Computed values

CuBiOTe(100) (P4/nmm), d_slab = 6.1 Å | PBE (remark: doubtful) | E_vac − EF 3.6 eV
ordered Zr₀.₂₅Ti₀.₇₅N(010) (C2/m), d_slab = 4.6 Å | PBE | E_vac − EF 3.1 eV
B2 YIr(110), d_slab = 4.8 Å | r²SCAN | E_vac − EF 3.5 eV
NbSnS2Se2 (Cm), sheet, 2 layers | r²SCAN+rVV10 | E_vac − EF 5.6 eV
CuO, (101) film, about 10 Å thick, with S for the outermost O | PBE | E_vac − EF 5.3 eV
Ti₄Al₂CN(101̄0) (P3̄m1), d_slab = 5.3 Å | PBE | E_vac − EF 4.2 eV
CsCl-type ScCu(110), d_slab = 4.6 Å | PBE | E_vac − EF 3.5 eV
MnP-type iridium monosilicide(100) (Pnma), d_slab = 8.3 Å | PBE | E_vac − EF 5.0 eV; vs experimental value: IrSi (Pnma): work function 5.08 eV (photoemission in UHV)